Simulation summary

## ilmenite-type magnesium metastannate
HSEsol results
calculated Eg^dir: 4.274 eV

## wurtzite GaAs [P63mc], +1.2% uniaxial strain along [0001]
DFT (PBEsol) results
calculated Eg^dir: 0.321 eV
experimental value: unstrained GaAs (zincblende, F-43m): band gap 1.42 eV (300 K, spectroscopic ellipsometry)

## Cd5SeTe4 [I-4, No. 82], +1.5% [110] uniaxial strain
DFT-LDA results
calculated Eg^dir: 0.462 eV
experimental value: unstrained Cd5SeTe4 (alloy, F-43m): band gap 1.43 eV (photoluminescence)

## SnPtS4 [Imma, No. 74], sheared by +1.5% between the [100] and [010] axes
DFT (PBE) results
calculated Eg^dir: 1.078 eV

## zinc-blende TiC [F-43m]
HSEsol results
calculated Eg^dir: 1.048 eV

## Sn2SiGeO8 [Immm], +2% biaxial strain in the (001) plane
r2SCAN meta-GGA results
calculated Eg^dir: 1.281 eV

## Ga6PAs5 [P3m1, No. 156]
PBE0 results
calculated Eg^dir: 2.245 eV

## Hg3Zn3SeTe5 [P3m1, No. 156]
r2SCAN meta-GGA results
remark: doubtful: the gap is so narrow that the bands may be crossed or inverted
calculated Eg^dir: 0.136 eV

## stishovite (SiO2) [P42/mnm], +1.5% shear strain between [110] and [001]
r2SCAN meta-GGA results
calculated Eg^dir: 6.052 eV
experimental value: unstrained SiO2 (P42/mnm): optical gap 8.75 eV (single crystal, 290 K, optical absorption threshold)

## Ti3SiO8 [C2/m, No. 12], (001)-plane biaxial strain: -2%
HSEsol results
calculated Eg^dir: 3.147 eV

## γ-Si3N4 [Fd-3m], +0.5% biaxial strain in the (001) plane
HSE06@PBE results
calculated Eg^dir: 4.579 eV
experimental value: unstrained Si3N4 (γ, spinel, Fd-3m): band gap 5.05 eV (direct)

## SnSiO4 [C2/m, No. 12]
HSE06@PBE results
calculated Eg^dir: 4.567 eV

## Sr3Hf2SnO9 [P4/mmm, No. 123], sheared by +3.6% between the [110] and [001] axes
RPBE results
calculated Eg^dir: 3.026 eV

## aluminum thiophosphate [I222, No. 23]
HSE06@PBE results
calculated Eg^dir: 3.727 eV

## sibirskite (CaHBO3), (001)-plane biaxial strain: +2%
HSE06@PBE results
calculated Eg^dir: 6.583 eV

## GaAl2B3N6 [Amm2]
HSE06@PBE results
calculated Eg^dir: 3.638 eV

## SnHf3O8 [P3m1, No. 156]
SCAN results
calculated Eg^dir: 4.487 eV

## Sc5Al3N8 [R-3m, No. 166], under 12 GPa pressure
r2SCAN+rVV10 results
calculated Eg^dir: 1.878 eV

## Cd4Te3Se [P-43m, No. 215], +3% (111) biaxial strain, out-of-plane dimension fixed
PW91 results
calculated Eg^dir: 0.440 eV

## NaLiSe [F-43m], -1.5% biaxial strain in the (001) plane
GW (G₀W₀@PBE) results
calculated Eg^dir: 4.143 eV

## GaB5N6 [P-62m, No. 189], cell parameters taken from InB5N6
rSCAN results
calculated Eg^dir: 4.239 eV

## magnesium iodide [R-3m, No. 166], (0001)-plane biaxial strain: -1.6%
HSE06@PBE results
calculated Eg^dir: 4.621 eV

## Cs2PbO3 [Cmc21, No. 36]
r2SCAN meta-GGA results
calculated Eg^dir: 1.822 eV

## ZrSi2O6 [C222, No. 21]
HSE06@PBE results
calculated Eg^dir: 7.013 eV